Computed values

Q: What does r²SCAN give for a (11-20) slab of Ge<sub>2</sub>LaNi<sub>2</sub>Ti (space group P-3m1, #164) (film 8.2 angstroms in thickness)?
A: The nearest-neighbor distance averaged over all atoms is 2.517 Å, the height difference between the highest and lowest nuclei in the film is 6.357 Å and the shortest nearest-neighbor distance is 2.378 Å.

Task: estimate the HSE06 result for a neutral vacant N site (Va<sub>N</sub>) (next to 3 Mo and 3 V) in MoN<sub>4</sub>TiV<sub>2</sub> (space group P3m1, #156) (supercell size: 32 atoms, reference: pure elements) (remark: doubtful: it includes the strain energy of another functional's geometry).
Answer: ΔE<sub>f</sub> 2.64 eV

Task: estimate the rVV10 result for Fe substituting for Ag in AgNCO (space group Cmcm) (1 in 8).
Answer: calculated largest gap near E<sub>F</sub> 0.570 eV and calculated occupied-unoccupied gap 0.570 eV
In experiments on undoped AgNCO (Cmcm), the optical gap is 4.0 eV (optical).

Task: estimate the r2SCAN+rVV10 result for an ultrathin sheet of Mn<sub>2</sub>S<sub>6</sub>Ta (space group C2/m, #12) (2 layers thick) (remark: doubtful: the k-mesh, or the interpolation on it, may be too coarse).
Answer: magnetic moment 0.58 μB/atom

Q: What does SevenNet-0 (machine-learned potential) give for a (010) slab of Al<sub>6</sub>MoNb (space group C2/m, #12) (film 7.7 angstroms in thickness)?
A: The surface energy is 1.36 J m-2.

Task: estimate the r²SCAN result for ordered Ba<sub>0.5</sub>Sr<sub>0.5</sub>RuO<sub>3</sub> (space group I-42m, #121).
Answer: a 5.599 Å and c lattice constant 8.022 Å

Task: estimate the TM result for MgMoO<sub>6</sub>Sc<sub>2</sub> (space group R3, #146).
Answer: maximum local spin moment 1.555 μ_B

Task: estimate the r2SCAN+rVV10 result for the (11-20) surface of La6RhCo2 (space group P-31m) (7.0 Å film).
Answer: surface energy 0.98 J m-2

Q: What does r²SCAN give for a sheet of SnMoSe4?
A: The work function φ is 5.52 eV.

Task: estimate the HSEsol result for a (110) slab of HfPd<sub>5</sub>Sc<sub>4</sub> (space group P4/mmm, #123) (film 9.2 angstroms in thickness) (remark: doubtful: it includes the strain energy of another functional's geometry).
Answer: surface energy 1.42 J m-2

Q: What does r²SCAN give for a (001) slab of Rh<sub>4</sub>Ru (space group I4/m, #87) (film 7.5 angstroms in thickness)?
A: The surface energy is 2.84 J m-2.

Q: What does HSE06 give for Nb6Cr7 (space group R-3m)?
A: The density of electronic states g(E) within roughly 0.4 eV on either side of the Fermi level is 0.653 states/eV per atom.

Q: What does r²SCAN give for Ni substituting for Fe in Y2FeIr4P3 (space group P-4m2) (1 in 4)?
A: The substitution energy is -0.03 eV.

Q: What does SOGGA give for Au<sub>2</sub>BiInSn (space group C2/m, #12)?
A: The density of electronic states g(E) within roughly 0.2 eV on either side of the Fermi level is 0.407 states/eV per atom.

Q: What does optB88-vdW give for a La atom occupying an Y lattice site (La<sub>Y</sub>) in AgCRuY<sub>2</sub> (space group P4/mmm, #123) (1 out of 12)?
A: The density of electronic states g(E) within roughly 0.4 eV on either side of the Fermi level is 0.464 states/eV per atom.

Task: estimate the PBEsol result for a neutral Ge-on-Ca antisite in Ca4GeSe5 (space group I4) (30-atom cell, from the pure elements).
Answer: ΔE<sub>f</sub> 3.84 eV

Q: What does HSE06 give for an ultrathin sheet of ordered HfPtS<sub>1.5</sub>Se<sub>2.5</sub>?
A: The calculated largest gap near E<sub>F</sub> is 1.389 eV and the calculated occupied-unoccupied gap is 1.389 eV.

Q: What does r2SCAN-L give for NbRhAs2 (space group Pnma)?
A: The density of electronic states g(E) within roughly 0.4 eV on either side of the Fermi level is 0.501 states/eV per atom.

Q: What does MS1 give for an ultrathin sheet of HfS<sub>6</sub>SnTi (space group R3, #146) (2 layers thick)?
A: The m<sub>e</sub>* is 0.57 m_0.

Task: estimate the r²SCAN result for a (100) slab of Ni<sub>6</sub>PdPt<sub>2</sub> (space group P4<sub>2</sub>/mnm, #136) (film 15.3 angstroms in thickness).
Answer: work function φ 4.63 eV

Q: What does SevenNet-l3i5 (machine-learned potential) give for a (110) slab of xenotime-type holmium orthoarsenate (film 10.0 angstroms in thickness)?
A: The surface energy is 0.80 J m-2.

Task: estimate the HSE06 result for a sheet of TaGaOCl4 (space group C2) (3 layers).
Answer: EA 4.84 eV

Q: What does r2SCAN+D3(BJ) give for an ultrathin sheet of ordered GaTe<sub>0.5</sub>S<sub>0.5</sub> (space group P6<sub>3</sub>mc, #186) (1 layer thick)?
A: The heat of formation is -0.49 eV per atom.

Task: estimate the GAM result for a (010) slab of HgPSbSn<sub>3</sub> (space group P2<sub>1</sub>/m, #11) (film 7.9 angstroms in thickness) (remark: doubtful: it includes the strain energy of another functional's geometry).
Answer: surface energy 0.14 J m-2